{"compound": "Li3PSe4", "space_group": "Pmn21, No. 31", "method": "GGA-PBEsol", "lowest zone-center optical phonon frequency (negative if imaginary) [cm⁻¹]": 34.84, "average high-frequency dielectric constant": 5.223, "zero-frequency electronic refractive index (directional average)": 2.285}
{"compound": "TaV4Mo3", "space_group": "P4/mmm, No. 123", "method": "SCAN", "average volume per atom [Å³ per atom]": 14.5}
{"compound": "Mo2Ir", "space_group": "P-6m2, No. 187", "method": "PET-OMat-S (machine-learned potential)", "ΔEf [eV per atom]": 0.01}
{"compound": "Ru2GaAl", "space_group": "P4/mmm, No. 123", "system": "lattice fixed to that of Co2GaAl", "method": "HSE06 hybrid DFT", "calculated band gap [eV]": 0.00}
{"compound": "zincblende ZnO", "system": "-1.2% axial strain in the [001] direction", "method": "r2SCAN meta-GGA", "average volume per atom [Å³ per atom]": 11.8, "expt.": "unstrained ZnO (P63mc): volume = 11.90 Å³/atom (293 K, diffraction)"}
{"compound": "Y2O2Te", "space_group": "I4/mmm, No. 139", "system": "uniaxial ε_[100] = +1.6%, ε⊥ = 0", "method": "HSE06 hybrid DFT", "calculated band gap [eV]": 1.56}
{"compound": "Ti6BAs2", "space_group": "P-62m, No. 189", "method": "GGA-PBEsol", "remark": "doubtful", "room-temperature resistivity [μΩ cm]": 31.3}
{"compound": "VNi", "space_group": "P4/mmm, No. 123", "method": "SOGGA11", "bulk elastic modulus [GPa]": 169}
{"compound": "B2Al4N5P", "space_group": "P3m1, No. 156", "method": "PET-OMat-S (machine-learned potential)", "average volume per atom [Å³ per atom]": 10.6}
{"compound": "TiPtS3Se", "space_group": "P3m1", "system": "+1.6% biaxial strain in the (0001) plane", "method": "r2SCAN+D3(BJ)", "remark": "without LO-TO splitting", "highest optical phonon frequency at Γ [cm⁻¹]": 345}
{"compound": "MoPt2-type VPt2", "system": "+2% biaxial (001) strain at constant perpendicular cell length", "method": "HSE06 hybrid DFT", "average DOS within approximately ±0.2 eV of the Fermi level [states/eV per atom]": 0.519, "average Fermi velocity [10⁵ m/s]": 6.235, "energy difference ΔE with respect to the unstrained lattice [meV atom⁻¹]": 22.34, "direction-averaged in-plane stress σip (positive for tension) [GPa]": 11.86}
{"compound": "Hf2CoPtGe2", "space_group": "P3m1, No. 156", "method": "HISS+SOC", "average DOS within approximately ±0.2 eV of the Fermi level [states/eV per atom]": 0.312}
{"compound": "NbInSn", "space_group": "Cmcm, No. 63", "method": "r2SCAN meta-GGA", "lowest zone-center optical phonon frequency (negative if imaginary) [cm⁻¹]": 68.94}
{"compound": "MgLi2SiSe4", "space_group": "Pmn21, No. 31", "method": "r2SCAN meta-GGA", "remark": "without LO-TO splitting", "highest optical phonon frequency at Γ [cm⁻¹]": 442}
{"compound": "BAl4AsSb4", "space_group": "R3m, No. 160", "method": "r2SCAN meta-GGA", "lowest zone-center optical phonon frequency (negative if imaginary) [cm⁻¹]": 40.11}
{"compound": "Mg2CdZn2O5", "space_group": "Imm2, No. 44", "method": "GGA-PBEsol", "ΔEf [eV per atom]": -1.83}
{"compound": "NbIrTiAl", "space_group": "F-43m, No. 216", "method": "HSE06 hybrid DFT", "remark": "not the ground state", "lowest zone-center optical phonon frequency (negative if imaginary) [cm⁻¹]": 170.1}
{"compound": "TaMoSi4C6", "space_group": "P3m1", "method": "RPA@r2SCAN", "ΔEf [eV per atom]": 0.04}
{"compound": "rocksalt CdS", "system": "(110)-plane biaxial strain: +1%", "method": "GGA-PBEsol", "average volume per atom [Å³ per atom]": 20.0, "expt.": "unstrained CdS (F-43m): volume = 24.81 Å³/atom (diffraction)"}
{"compound": "TiWNiAl", "space_group": "F-43m", "method": "DFT-LDA", "average DOS within approximately ±0.2 eV of the Fermi level [states/eV per atom]": 1.247, "average Fermi velocity [10⁵ m/s]": 2.213}
{"compound": "InAlO3", "space_group": "R3m, No. 160", "system": "+1.5% axial strain in the [11-20] direction", "method": "r2SCAN meta-GGA", "lowest zone-center optical phonon frequency (negative if imaginary) [cm⁻¹]": 187.4, "Tr(κL)/3 at 300 K [W/(m·K)]": 27.69, "κL (⊥ c, 300 K) [W/(m·K)]": 29.37, "c-axis phonon thermal conductivity κph at T = 300 K [W/(m·K)]": 24.32, "direction-averaged lattice contribution to the thermal conductivity at 300 K with every element isotopically pure [W/(m·K)]": 27.74}
{"compound": "InAl7N8", "space_group": "P3m1, No. 156", "method": "r2SCAN meta-GGA", "density [g cm⁻³]": 3.921, "⟨dNN⟩ [Å]": 1.901, "length of lattice vector a [Å]": 3.154, "lattice parameter c [Å]": 20.44, "⟨dNN⟩ (In site, 4-fold coordination) [Å]": 2.090}
{"compound": "LiIn2SbTe2", "space_group": "I-4m2", "method": "HSE06 hybrid DFT", "calculated smallest valence-to-conduction band gap at the same k-point [eV]": 1.114, "harmonic average of the effective mass of holes over crystal directions [m0]": 0.250}
{"compound": "MgCd4Te5", "space_group": "I-4", "method": "GGA-PBEsol", "average volume per atom [Å³ per atom]": 34.0}
{"compound": "GaP", "space_group": "P42/mnm, No. 136", "method": "r2SCAN+D3(BJ)-ATM", "average high-frequency dielectric constant": 8.833, "zero-frequency electronic refractive index (directional average)": 2.972, "expt.": "GaP (F-43m): electronic permittivity = 9.11; GaP (zinc blende, F-43m): refractive index = 3.452 (at 545 nm)"}
{"compound": "LiZrCu4", "space_group": "F-43m, No. 216", "system": "applied [110]–[001] shear of +4.5%", "method": "HSE06 hybrid DFT", "average DOS within approximately ±0.2 eV of the Fermi level [states/eV per atom]": 0.453, "energy difference ΔE with respect to the unstrained lattice [meV atom⁻¹]": 5.866, "shear stress σs [GPa]": 2.850}
{"compound": "PbMgSnS3", "space_group": "Imm2, No. 44", "method": "GGA-PBEsol", "lowest zone-center optical phonon frequency (negative if imaginary) [cm⁻¹]": -45.85}
{"compound": "LaFBr2", "space_group": "P63/mmc, No. 194", "system": "-0.75% axial strain in the [11-20] direction", "method": "r2SCAN+rVV10", "energy difference ΔE with respect to the unstrained lattice [meV atom⁻¹]": 0.360, "tension-positive uniaxial stress [GPa]": -0.577}
{"compound": "ZrAlGa2", "space_group": "P4/mmm, No. 123", "method": "r2SCAN+SOC", "ΔEf [eV per atom]": -0.49}
{"compound": "BaZnF5", "space_group": "C2/c, No. 15", "method": "r2SCAN meta-GGA", "average DOS within approximately ±0.4 eV of the Fermi level [states/eV per atom]": 0.611}
{"compound": "Cu2HgGeTe2SSe", "space_group": "Cm", "system": "+1.2% uniaxial strain along [001]", "method": "GGA-PBEsol", "remark": "without LO-TO splitting", "highest optical phonon frequency at Γ [cm⁻¹]": 301}
{"compound": "AlVO4", "space_group": "F-43m, No. 216", "method": "LAK", "average volume per atom [Å³ per atom]": 21.3}